Sr2Zn3Ga5 (P-4m2, no. 115), neutral strontium vacancy defect (VSr), simulation box of 30 atoms | DFT (r2SCAN) | N(E) within ~0.4 eV of EF 0.349 states/eV per atom
NbRu2Zn (Immm) | r2SCAN+SOC | N(E) within ~0.4 eV of EF 0.783 states/eV per atom
ordered In0.5Ga1.5NAs (Pm, no. 6), neutral antisite arsenic on the nitrogen sublattice (AsN) (next to 3 Ga and 1 In), simulation box of 32 atoms | r2SCAN+SOC | N(E) within ~0.4 eV of EF 0.064 states/eV per atom
Fe3Sn (P63/mmc) | hybrid DFT (HSE06) | N(E) within ~0.4 eV of EF 0.334 states/eV per atom | spin polarization near the Fermi level -26.56 % | maximum site-projected spin moment 2.933 μB; vs measured: ordered moment 2.2 μB (for Fe, saturation magnetisation)
ordered RhNiAs0.5P0.5 (P4mm, no. 99) | DFT (r2SCAN) (remark: doubtful: the average over energy may be far from the value at the Fermi level itself, and can even change the other way) | N(E) within ~0.4 eV of EF 0.199 states/eV per atom
MnFeAu8Zn6 (I4/mmm) | DFT (r2SCAN) | N(E) within ~0.4 eV of EF 0.304 states/eV per atom | spin polarization near the Fermi level -17.75 % | maximum site-projected spin moment 4.159 μB | ΔH_mix relative to MnAu4Zn3 (P4/mmm) and FeAu4Zn3 (P4/mmm) -1.972 meV/atom
Na2RuF6 (P-31m), neutral Na vacancy, 27-atom cell | DFT (PBEsol) | N(E) within ~0.4 eV of EF 0.454 states/eV per atom | spin polarization near the Fermi level -99.89 % | net magnetic moment of the simulation cell (spin only) 7 μB | maximum site-projected spin moment 1.407 μB
Sr2AuAl7 (P4mm, no. 99), neutral native gold interstitial (Au_i), simulation box of 40 atoms | AM05 | N(E) within ~0.4 eV of EF 0.321 states/eV per atom
Mg2Sc2Ir4B (I4/mmm, no. 139), substitutional tin impurity at the magnesium site (SnMg), 1 of 8 replaced | AM05 | N(E) within ~0.4 eV of EF 0.293 states/eV per atom
In4N3P (P3m1), Sn substituting for In (site 2 of 4), 1 in 16 | r2SCAN+SOC | N(E) within ~0.4 eV of EF 0.084 states/eV per atom
Ca2LaSe3 (P-3m1, no. 164) | PBEsol+D3(BJ) | N(E) within ~0.4 eV of EF 0.307 states/eV per atom
Rb2NaMgF6 (I4/mmm, no. 139), substitutional barium impurity at the rubidium site (BaRb), 1 of 6 replaced | DFT (r2SCAN) | N(E) within ~0.4 eV of EF 1.316 states/eV per atom
CuAl7 (Cm), Ge substituting for Al (next to 8 Al and 4 Cu), 1 in 42 | hybrid DFT (HSE06) | N(E) within ~0.4 eV of EF 0.300 states/eV per atom
Y3Ni6Al2 (Im-3m, no. 229), substitutional lanthanum impurity at the yttrium site (LaY), 1 of 12 replaced | DFT (r2SCAN) | N(E) within ~0.4 eV of EF 0.623 states/eV per atom
MgWRh6 (P4/mmm), neutral C interstitial, 32-atom cell | hybrid DFT (HSE06) | N(E) within ~0.4 eV of EF 0.460 states/eV per atom
RhCo6Ni2Al3 (Fmmm), neutral N interstitial, 36-atom cell | r2SCAN+rVV10 | N(E) within ~0.4 eV of EF 0.713 states/eV per atom | spin polarization near the Fermi level -52.63 % | net magnetic moment of the simulation cell (spin only) 33.55 μB | maximum site-projected spin moment 1.930 μB
ZrTi2N (Cmmm, no. 65), substitutional tin impurity at the titanium site (SnTi), 1 of 18 replaced | hybrid DFT (HSE06) | N(E) within ~0.4 eV of EF 0.407 states/eV per atom
ScMnRuSi2 (I-4m2, no. 119), neutral antisite manganese on the scandium sublattice (MnSc), simulation box of 25 atoms | DFT (PBEsol) | N(E) within ~0.4 eV of EF 0.554 states/eV per atom | spin polarization near the Fermi level -8.63 % | net magnetic moment of the simulation cell (spin only) 17.2 μB | maximum site-projected spin moment 4.012 μB
MgAuBiTe3 (P21/m) | DFT (LDA) | N(E) within ~0.4 eV of EF 0.252 states/eV per atom
WTiC2 (P31m, no. 157) | DFT (LDA) | N(E) within ~0.4 eV of EF 0.473 states/eV per atom
Mg3TiZn8 (P3m1), Sn substituting for Mg (next to 4 Mg and 12 Zn), 1 in 9 | MS1 | N(E) within ~0.4 eV of EF 0.470 states/eV per atom
Pd3As (P1, no. 1) | HSE12 | N(E) within ~0.4 eV of EF 0.289 states/eV per atom
Sc4RhNi2 (R-3m, no. 166), neutral scandium vacancy defect (VSc) (11-fold site), simulation box of 28 atoms | OFR2 | N(E) within ~0.4 eV of EF 0.656 states/eV per atom
Nb2O2F3 (C2/c, no. 15) | r2SCAN+D3(BJ) | N(E) within ~0.4 eV of EF 0.380 states/eV per atom
SrCu2Al3 (Cmcm, no. 63) | r2SCAN+SOC | N(E) within ~0.4 eV of EF 0.217 states/eV per atom
Sc2CuAl (P4/mmm, no. 123) | TASK | N(E) within ~0.4 eV of EF 0.531 states/eV per atom
Ca2AgIn8 (P4/mmm, no. 123), neutral native indium interstitial (In_i), simulation box of 44 atoms | hybrid DFT (HSE06) | N(E) within ~0.4 eV of EF 0.348 states/eV per atom
TiAuZnGa (Pmmm, no. 47), substitutional silver impurity at the zinc site (AgZn), 1 of 8 replaced | r2SCAN+SOC | N(E) within ~0.4 eV of EF 0.585 states/eV per atom
AlB2-type tantalum diboride, substitutional phosphorus impurity at the boron site (PB), 1 of 16 replaced | rMS-RPBEl | N(E) within ~0.4 eV of EF 0.342 states/eV per atom
Hf6Ir5Rh (P-1, no. 2), neutral iridium vacancy defect (VIr) (next to 8 Hf, 4 Ir and 2 Rh), simulation box of 24 atoms | OFR2 | N(E) within ~0.4 eV of EF 0.526 states/eV per atom
Mg3YRhNi7 (Cm, no. 8), substitutional calcium impurity at the magnesium site (CaMg) (next to 1 Mg, 9 Ni, 3 Rh and 3 Y), 1 of 9 replaced | SCAN+rVV10 | N(E) within ~0.4 eV of EF 0.887 states/eV per atom
LaMnAl3 (Pm-3m) | N12 | N(E) within ~0.4 eV of EF 0.387 states/eV per atom